Task: estimate the HSE06 result for Sr2RuGa [R3m] (-0.75% biaxial strain in the (0001) plane).
Answer: density of states within about 0.2 eV of the Fermi level 0.585 states/eV per atom, mean Fermi velocity 5.013 10⁵ m/s, energy relative to the unstrained cell 1.197 meV/atom and mean in-plane stress, positive in tension -0.917 GPa

Q: What does PBEsol give for trigonal In6P3NSb2 [P3m1, #156]?
A: The density of states within about 0.4 eV of the Fermi level is 0.118 states/eV per atom, the shear modulus (Hill average) is 23.12 GPa, the Young's modulus (Hill average) is 61.29 GPa, the elastic constant C11 is 88.39 GPa, the elastic constant C12 is 43.10 GPa and the elastic constant C13 is 37.81 GPa.

Q: What does PBEsol give for tetragonal KMg4Sb3 [P4/mmm, #123] (P = 2 GPa)?
A: The calculated smallest direct gap is 0.678 eV.

Q: What does RPA@r²SCAN give for CsCl-type rubidium iodide?
A: The energy relative to the rocksalt structure is 18.05 meV/atom.

Experimentally, RbBr3 (Pnma) has a formation enthalpy of -100 kcal/mol (298 K).
Task: estimate the LDA result for RbBr3 [P-1].
Answer: energy of formation -1.27 eV/atom

Q: What does PBEsol give for SrAgZn2Ga [Imm2]?
A: The energy of formation is -0.27 eV/atom.

When FeO (Fm-3m) is measured, the ordered moment is 4.03 μB (for Fe, for the composition Fe₀.₉₉O, at 8 K, by neutron diffraction, on a powder).
Task: estimate the r²SCAN+SOC result for tetragonal iron monoxide [P42/mmc, #131] (in the unit cell of CuO).
Answer: density of states within about 0.2 eV of the Fermi level 0.402 states/eV per atom, largest spin moment on one atom 3.651 μB and largest orbital moment on one atom, in size 0.047 μB

As measured, unstrained Cu2O (Pn-3m) has a band gap of 2.17 eV (300 K, direct).
Q: What does HSE06 give for cuprite dicopper oxide (uniaxial strain ε = -3% along [110])?
A: The calculated band gap is 2.01 eV.